Calculated properties

At the HSE06+D3(BJ) level, the Se_{I} defect (site 3 of 4) in iodine [C2, #5] (1 in 24) shows a theoretical E_LUMO − E_HOMO of 0.915 eV, a total magnetic moment per cell of 1 Bohr magnetons and a largest atomic spin magnetic moment of 0.418 Bohr magnetons.
According to DFT (r2SCAN), the (100) surface of CaCu2Zn2 [I4/mmm] (8.2 Å film) has a ⟨dNN⟩ of 2.528 Å, a slab thickness between the outermost nuclei of 7.068 Å and a shortest interatomic distance d_min of 2.380 Å.
At the SevenNet-l3i5+D3(BJ) (machine-learned potential) level, Sn6SiGe7 [R3m, #160] shows a heat of formation of 0.05 eV per atom.
At the r2SCAN+rVV10 level, the Al_{Hg} defect in mercury chromium selenide [I41/amd, #141] (1 in 4) (remark: doubtful: it includes the strain energy of another functional's geometry) shows a substitutional energy of -1.19 eV.
According to hybrid DFT (HSE06), a (100)-oriented surface of Y2Pt2Bi intermetallic [P4/mbm, #127] (7.9 Å film) has a theoretical electronic band gap of 0.00 eV.
At the DFT (LDA) level, iron(II) fluoride [C2/m, #12] (remark: not the ground state) shows a cell volume per atom of 11.1 Å^3/atom. In the lab, FeF2 (P42/mnm) shows a volume of 12.17 Å³/atom (diffraction).
At the PET-OMAD-S (machine-learned potential) level, BaGeTe3 [P-1] shows a K0 of 17 GPa.
At the DFT (r2SCAN) level, Nb4VTl [Amm2] shows a DOS near EF (about ±0.4 eV) of 0.878 states/eV per atom and a V5Tl–Nb5Tl mixing energy (Cmmm endmembers as reference) of 40.71 meV/atom.
At the PBEsol+DMFT level, the As_{Ge} defect in WVGeSi3 [P4mm, #99] (1 in 4) shows a highest long-lived on-site d-electron moment in the paramagnetic (PM) phase of 0.186 Bohr magnetons and a largest instantaneous d-shell moment m_inst of 1.810 Bohr magnetons.
At the DFT (PBEsol) level, Zn substituting for Ga in Ta2GaC MAX phase [P63/mmc] (1 in 8) shows a DOS near EF (about ±0.4 eV) of 0.351 states/eV per atom.
At the DFT (PBEsol) level, the Si_{Ga} defect (site 3 of 3) in Al5Ga3P5As3 [Cm, #8] (1 in 6) shows a theoretical widest DOS gap near the Fermi level EF of 1.194 eV and a theoretical E_LUMO − E_HOMO of 0.000 eV.
According to r2SCAN+SOC, a (11-20)-oriented surface of calcium copper arsenide CaCu2As2 [P-3m1, #164] (8.0 Å film) has a DOS near EF (about ±0.2 eV) of 0.575 states/eV per atom.